[PET-OMat-S (machine-learned potential)] AuMnSc2C [P4/mmm] (remark: not the ground state): bulk modulus B = 118 GPa
[r2SCAN meta-GGA] Zn7STe6 [R-3m]: density of states N(E) averaged over approximately EF ± 0.4 eV = 0.371 states/eV per atom
[LDA (VWN)] ordered Ga0.5Al0.5P0.5As0.5 [P3m1], +1.5% (0001) biaxial strain: calculated Eg = 0.79 eV
[r2SCAN meta-GGA] TiPdGe [Pnma], -1.5% biaxial strain in the (100) plane: cell volume per atom = 15.3 Å³ per atom [lab value: unstrained TiPdGe (P-62m): volume 15.52 Å³/atom (293 K, diffraction)]
[r2SCAN meta-GGA] NiTiSc [Pnma]: bulk modulus B = 113 GPa
[HSE06+D3] ordered Ga0.875Al0.125Te0.25Se0.75 [P3m1], at a pressure of 6 GPa: cell volume per atom = 22.8 Å³ per atom
[r2SCAN meta-GGA] Sn5GaMg4 [P4/mmm], +1% uniaxial strain parallel to [110]: reflectivity at 589 nm = 71.57 %, refractive index at 589 nm = 2.485, optical extinction coefficient at a wavelength of 589 nm = 4.777, refractive index at 193 nm = 0.236, optical extinction coefficient at a wavelength of 193 nm = 2.055
[PET-OMat-S (machine-learned potential)] CoReGe [P-62m]: elastic modulus C44 = 93.07 GPa, Poisson's ratio (Hill) = 0.313, polycrystalline longitudinal sound velocity = 5.202 km/s, transverse acoustic velocity vT in polycrystalline form = 2.716 km/s, Debye temperature from elastic wave velocities = 382.9 K
[DFT-LDA] ordered IrGe0.4Si0.6 [P2/m], at a pressure of 4.5 GPa: density of states N(E) averaged over approximately EF ± 0.2 eV = 0.348 states/eV per atom
[HSE03] TiOF (titanium(III) oxyfluoride) [P41212], in the VOF lattice: magnetic moment = 0.33 Bohr magnetons per atom
[HSE06 hybrid DFT] Ti2Ir3CuSi4 [P-4m2], on the lattice of Zr2Ir3CuSi4: density of states N(E) averaged over approximately EF ± 0.2 eV = 0.365 states/eV per atom
[DFT-LDA] YSCl [Pmmn] (remark: doubtful): hole eff. mass (directional harmonic avg.) = 0.481 m_0
[HSE12s+SOC] TlNi5P [P4/mmm]: calculated Eg = 0.00 eV
[GGA-PBEsol] MnPt2Fe [Pmmm] (remark: not the ground state): density of states N(E) averaged over approximately EF ± 0.2 eV = 1.067 states/eV per atom, mean Fermi speed = 3.118 10⁵ m/s, degree of spin polarisation around EF = -8.23 %, VRH shear modulus G = 85.95 GPa, VRH Young's modulus = 223.3 GPa, largest local spin magnetic moment μ_spin = 3.408 Bohr magnetons
[DFT-LDA] ordered Sn0.5Si0.5P [I-42d]: density of states N(E) averaged over approximately EF ± 0.2 eV = 0.140 states/eV per atom
[rVV10] VMnCl4I2 [C2/m]: ΔEf = -1.09 eV/atom